Simulation summary

InGaAl2P4 [R3m] (+1.5% biaxial strain in the (10-10) plane) was studied in MACE-MPA-0 (machine-learned potential), where its V/N equals 23 A^3/atom.
Within DFT-PBEsol, HfZrNbN3 [P3m1] (+1.5% uniaxial strain along [0001]) is found to have an average Poisson strain of -0.460 %.
LiCoF4 [I41/amd] was studied in PBE+U, where its V/N equals 13 A^3/atom. In experiments on LiCoF4 (P21/c), the volume is 10.61 Å³/atom (diffraction).
RuO2 [P42/mnm] was studied in WC (remark: doubtful: it includes the strain energy of another functional's geometry), where its formation energy equals -1.1 eV per atom. As measured, RuO2 (P42/mnm) has a formation enthalpy of -72.8 kcal/mol (298 K).
Within r2SCAN+D3(BJ), VMo3Te2S6 [Pm] (+1.6% uniaxial strain along [100]) is found to have a density of electronic states g(E) within roughly 0.4 eV on either side of the Fermi level of 0.352 states/eV per atom, an E_strained − E_unstrained of 2.542 meV/atom and a σ (uniaxial, tension positive) of 2.570 GPa.
Within DFT-PBE, MgAl4 [R-3m] is found to have a ρ_calc of 2.494 g/cm³, an average nearest-neighbor distance of 2.870 angstrom, an a of 2.921 angstrom, a cell parameter along the c axis of 35.75 angstrom and an average nearest-neighbor distance at the 12-coordinate Mg site of 2.967 angstrom.
Within DFT (LDA), GeO [Cmc21] (at 1 GPa) is found to have a directional harmonic mean hole mass ⟨1/mh*⟩⁻¹ of 1.023 m₀.
CdCl2-type NiCl2 [R-3m] (+2% biaxial strain in the (0001) plane, other dimensions held) was studied in DFT (LDA), where its lowest zone-center optical phonon frequency (negative if imaginary) equals 181.7 cm^-1.
AlF3 [Pm-3m] (+0.75% biaxial strain in the (111) plane) was studied in DFT-r2SCAN, where its calculated minimum direct band gap equals 9.321 eV. When unstrained AlF3 (R-3c) is measured, the band gap is 11.0 eV (approximate value).
Within GW (G₀W₀@PBE), HfTiS2Se2 [C2] is found to have a calculated minimum direct band gap of 3.019 eV.
Sc2LaAlO6 [R3] was studied in DFT-PBE, where its CBM effective mass equals 1.38 m₀.
Pb6TeS2Se3 [Cm] was studied in DFT-r2SCAN (remark: doubtful: it includes the strain energy of another functional's geometry), where its formation energy equals -0.6 eV per atom.
Within PET-OMat-S (machine-learned potential), Cu3Sb2 [Pn-3m] is found to have a V/N of 21 A^3/atom.
Within SevenNet-l3i5+D3(BJ) (machine-learned potential), orthorhombic perovskite BaTiO3 is found to have a structural energy difference relative to the C2221 form of -6.45 meV/atom.
MgH2 [P42/mnm] (at 16 GPa) was studied in DFT-PBE, where its V/N equals 8 A^3/atom.
Within DFT (LDA), Zr3N4 [Fd-3m] is found to have an average nearest-neighbor distance of 2.102 angstrom, an a of 8.993 angstrom and a mean first-shell distance ⟨R⟩ for the Zr site of 2.152 angstrom.